| compound | space group | system | measured | theory | remark | volume [A^3/atom] |
|---|---|---|---|---|---|---|
| tetragonal Ag8 Zr1 | I4/mmm | - | - | GFN1-xTB (tight binding) | - | 20 |
| nevskite (BiSe) | - | uniaxially strained by -1.5% along [1-100] | unstrained BiSe (Fm-3m): volume = 26.87 Å³/atom (diffraction) | r2SCAN+D3(BJ) | - | 30 |
| tetragonal Cd2 S2 Se1 Sn1 | I4mm | under biaxial strain of +0.75% in the (110) plane | - | SevenNet-0 (machine-learned potential) | doubtful: it relaxed to a cell whose proportions differ from the given one's by over 8% | 24 |
| orthorhombic Mg1 Se4 Sn2 Sr1 | Cmmm | under biaxial strain of +3% in the (100) plane | - | LAK | - | 29 |
| tetragonal Al2 Pt5 U1 | I4/mmm | - | - | LDA | - | 16 |
| hexagonal In1 N2 Sc1 | P-6m2 | - | - | PBEsol | - | 14 |
| monoclinic Li1 Na1 Ru2 S6 | C2 | - | - | MACE-MPA-0 (machine-learned potential) | - | 18 |
| trigonal Al3 As2 B3 Sb4 | P3m1 | - | - | PET-OMAD-S (machine-learned potential) | - | 21 |
| KNaSrCaI6 | R3 | +2% uniaxial strain along [11-20] | - | PBEsol | - | 43 |
| tetragonal Au1 H6 Li1 Rb2 | I4/mmm | uniaxially strained by +1% along [100] | - | HSE06 | - | 17 |
| monoclinic Bi1 Br1 Cl1 O4 Sb1 Sr2 | Pm | under 2 GPa | - | PBEsol | - | 21 |
| tetragonal Ag1 Ni1 Pt4 | P4/mmm | without spin polarization | - | PBEsol | - | 14 |